{"formula": "Li3PaS4", "sg": "P2/c", "xc": "HSE", "theoretical band-gap energy [eV]": 2.78}
{"formula": "Ca3Mo2O7", "sg": "Cc", "xc": "r2SCAN+U", "theoretical band-gap energy [eV]": 1.48}
{"formula": "LiCa3OsO6", "sg": "R-3c", "xc": "HSE", "theoretical band-gap energy [eV]": 2.71}
{"formula": "BaLaF₅", "sg": "P4/nmm, tetragonal", "xc": "GW (G0W0@HSE06)", "theoretical band-gap energy [eV]": 10.65}
{"formula": "antiperovskite Na₃OI", "xc": "HSE", "theoretical band-gap energy [eV]": 3.48}
{"formula": "Ni₆O₇", "sg": "P1̄, triclinic", "xc": "HSE", "theoretical band-gap energy [eV]": 1.91}
{"formula": "chalcopyrite CuAlSe₂", "sg": "I4̄2d, tetragonal", "xc": "DD-r2SCANH with spin-orbit coupling", "theoretical band-gap energy [eV]": 2.48, "experiment": "band gap 2.67 eV (direct)"}
{"formula": "Ba₈Sb₄O₁₇", "sg": "Cm, monoclinic", "xc": "GW (G0W0@r2SCAN)", "theoretical band-gap energy [eV]": 3.74}
{"formula": "CsAg₃Se₂", "sg": "C2/m, monoclinic", "xc": "HSE", "theoretical band-gap energy [eV]": 0.97}
{"formula": "CoAl₂F₉", "sg": "P3̄m1, trigonal", "xc": "HSE", "theoretical band-gap energy [eV]": 4.03}
{"formula": "CsMgCl3", "sg": "P63/mmc", "xc": "HSE", "theoretical band-gap energy [eV]": 6.80, "experiment": "band gap 8.5 eV"}
{"formula": "Mg3TeSe2", "sg": "Cc", "xc": "HSE", "theoretical band-gap energy [eV]": 3.25}
{"formula": "cubic InP", "sg": "F4̄3m, cubic", "xc": "r²SCAN", "theoretical band-gap energy [eV]": 1.03, "experiment": "band gap 1.35 eV (300 K)"}
{"formula": "K₂NHS₂O₆", "sg": "C2/c, monoclinic", "xc": "HSE", "theoretical band-gap energy [eV]": 7.16}
{"formula": "ScNb₂O₆", "sg": "P2₁/c, monoclinic", "xc": "HSE", "theoretical band-gap energy [eV]": 0.00}
{"formula": "CNS₂F₅", "sg": "P1̄, triclinic", "xc": "HSE", "theoretical band-gap energy [eV]": 4.45}
{"formula": "CuZrTiS₄", "sg": "Imma, orthorhombic", "xc": "r²SCAN", "theoretical band-gap energy [eV]": 0.00}
{"formula": "AuInI₄", "sg": "I4̄, tetragonal", "xc": "r2SCAN+rVV10", "theoretical band-gap energy [eV]": 1.77}
{"formula": "Zn₂SnSiP₄", "sg": "I4̄, tetragonal", "xc": "HSE", "theoretical band-gap energy [eV]": 1.95}
{"formula": "Sr₃CaTi₄O₁₂", "sg": "C2, monoclinic", "xc": "HSE", "theoretical band-gap energy [eV]": 3.62}
{"formula": "CuZn₂GaTe₄", "sg": "I4̄2m, tetragonal", "xc": "HSE06+D3", "theoretical band-gap energy [eV]": 1.87}
{"formula": "NaGaSi₂O₆", "sg": "C2/c, monoclinic", "xc": "an optimally tuned hybrid with spin-orbit coupling", "theoretical band-gap energy [eV]": 8.19}
{"formula": "Au3PSe4", "sg": "P-3m1", "xc": "DD-r2SCANH with spin-orbit coupling", "theoretical band-gap energy [eV]": 2.21}
{"formula": "Ag2GaBSe4", "sg": "I-4", "xc": "G0W0 with spin-orbit coupling", "theoretical band-gap energy [eV]": 1.96}